Computed values

## Ni<sub>2</sub>TbP in Pnma, orthorhombic, (211)-oriented surface, non-spin-polarized
DFT (r2SCAN) results
surface energy: 1.25 J/m2

## CsRbWMo2Tc3Sb3Se3 in P21/m
r²SCAN+rVV10 results
remark: the magnetic order is undecided
largest atomic moment: 0.20 μB
magnetisation: 0.01 T
size of the spin polarisation at Fermi level: 53 %
lead of parallel spins over the best other order: 0.0 meV per magnetic atom

## WF4 in P-1
DFT (r2SCAN) results
energy of formation: -2.55 eV/atom

## cubic NiZnSn in F-43m
DFT (r2SCAN) results
volume: 16.9 Å³/atom

## orthorhombic ThPd<sub>5</sub>Cd<sub>2</sub> in Pbam, (100) facet
RPBE results
work function: 4.04 eV

## Sc4NbC4Br in R-3m
a learned potential, on slabs that it relaxed and DFT didn't results
share of the equilibrium shape on its main form of face, from slabs that a learned potential relaxed and DFT didn't: 52 %
elongation of the equilibrium shape, from slabs that a learned potential relaxed and DFT didn't: 1
sphericity of the equilibrium shape, from slabs that a learned potential relaxed and DFT didn't: 0.72

## orthorhombic AgCuGaBS<sub>4</sub> in P222<sub>1</sub>
hybrid DFT (HSE06) results
theoretical band gap: 2.83 eV

## orthorhombic BaLaCuTe<sub>3</sub> in Cmcm
DFT (r2SCAN) results
energy of formation: -1.54 eV/atom

## orthorhombic CaNdScO<sub>4</sub> in Pnma
DFT (r2SCAN) results
remark: 4f moments left out
net moment: 0.00 μB/atom

## hexagonal CsLa<sub>2</sub>Y<sub>2</sub>Te<sub>5</sub> in P6<sub>3</sub>/mmc
r²SCAN+rVV10 results
energy of formation: -1.72 eV/atom

## Ti7Pt8AlSi8 in F-43m
a learned potential, on slabs that it relaxed and DFT didn't results
mean surface energy of the equilibrium shape, from slabs that a learned potential relaxed and DFT didn't: 2.15 J/m²
share of the equilibrium shape on its main form of face, from slabs that a learned potential relaxed and DFT didn't: 72 %
flatness of the equilibrium shape, from slabs that a learned potential relaxed and DFT didn't: 1
elongation of the equilibrium shape, from slabs that a learned potential relaxed and DFT didn't: 1
sphericity of the equilibrium shape, from slabs that a learned potential relaxed and DFT didn't: 0.93

## tetragonal Zr<sub>2</sub>Ag<sub>2</sub>Al in P4/mbm, (210) facet
DFT (r2SCAN) results
surface energy: 1.53 J/m2

## tetragonal Tl<sub>2</sub>ZnTe<sub>2</sub> in P4<sub>2</sub>/mcm
r²SCAN+rVV10 results
net moment: 0.00 μB/atom

## Pt2Zn in Pmma, (201) surface
DFT-PBEsol results
work function: 5.18 eV

## cubic Cr<sub>3</sub>Se<sub>4</sub> in Fd-3m
DFT (r2SCAN) results
shear modulus: 19 GPa
Young's modulus: 52 GPa

## triclinic Sr<sub>32</sub>Ge<sub>8</sub>N<sub>31</sub>H in P1
r²SCANh results
energy of formation: -0.73 eV/atom

## orthorhombic Na<sub>3</sub>AgO<sub>2</sub> in Ibam
hybrid DFT (HSE06) results
net moment: 0.00 μB/atom

## tetragonal Ca<sub>3</sub>LaFe<sub>8</sub>As<sub>8</sub> in P4/mmm
DFT (r2SCAN) results
net moment: 0.00 μB/atom

## orthorhombic TiTa<sub>2</sub>Co<sub>2</sub>CuInSn<sub>2</sub> in Imm2, (101) facet, spin-unpolarized
DFT (r2SCAN) results
remark: may be polar
surface energy: 2.01 J/m2

## BaMo3(OH)S3 in P21/m
DFT (r2SCAN) results
volume: 19.3 Å³/atom

## monoclinic gallium borate in C2/c
DFT (r2SCAN) results
volume: 10.9 Å³/atom
expt.: GaBO3 (R-3c): volume 8.53 Å³/atom (100 K, diffraction)

## hexagonal Ta<sub>2</sub>Ga<sub>2</sub>N in P6<sub>3</sub>/mmc
DFT (r2SCAN) results
density: 11.66 g/cm³
energy above competing phases: 128 meV/atom
cohesive energy: 5.84 eV/atom
states at Fermi level: 0.24 per eV per atom

## triclinic Ca<sub>15</sub>ScSbO<sub>3</sub>(SeO<sub>3</sub>)<sub>15</sub> in P1, (100) facet
DFT (r2SCAN) results
surface energy: 0.24 J/m2

## triclinic La<sub>5</sub>Al<sub>3</sub>Ti<sub>3</sub>O<sub>18</sub> in P-1
hybrid DFT (HSE06) results
theoretical band gap: 4.76 eV

## tetragonal Ti<sub>4</sub>NiAg<sub>4</sub> in I4/mmm, (001) facet
DFT (r2SCAN) results
work function: 4.50 eV

## orthorhombic Ca<sub>3</sub>Al<sub>2</sub>As<sub>4</sub> in Pnnm
r²SCAN+rVV10 results
energy of formation: -1.15 eV/atom

## trigonal CsRb<sub>3</sub>InHf<sub>2</sub>ZrSbO<sub>12</sub> in P3m1
DFT (r2SCAN) results
density: 6.91 g/cm³
energy above competing phases: 44 meV/atom

## OsAsS in P21
DFT (r2SCAN) results
theoretical band gap: 0.30 eV
expt.: OsAsS (P21/c): band gap 1.3 eV (powder, 300 K, optical)

## trigonal Pt<sub>4</sub>Ag<sub>3</sub>Au<sub>5</sub> in P-3m1
DFT (r2SCAN) results
net moment: 0.00 μB/atom

## tetragonal Y<sub>3</sub>NiSb<sub>3</sub> in P4/nmm
DFT-PBEsol results
volume: 25.1 Å³/atom

## tetragonal Mg<sub>2</sub>AgIn in P4/mmm, V<sub>Mg</sub><sup>0</sup> center
DFT (r2SCAN) results
change of the net moment by a vacancy: 0.00 μB

## monoclinic BC<sub>9</sub>N<sub>2</sub> in Cm
r²SCAN+U+rVV10, harmonic results
lowest optical phonon at Γ (negative if imaginary) by r2SCAN+U: 24 cm⁻¹
highest phonon at Γ without the LO shift by r2SCAN+U: 1654 cm⁻¹
lowest phonon among the waves that double the cell (negative if imaginary) by r2SCAN+U: 14 cm⁻¹
most imaginary phonon (negative, or 0 if there is none) by r2SCAN+U: 0 cm⁻¹
top of the phonon spectrum by r2SCAN+U: 1729 cm⁻¹
mean phonon frequency by r2SCAN+U: 902 cm⁻¹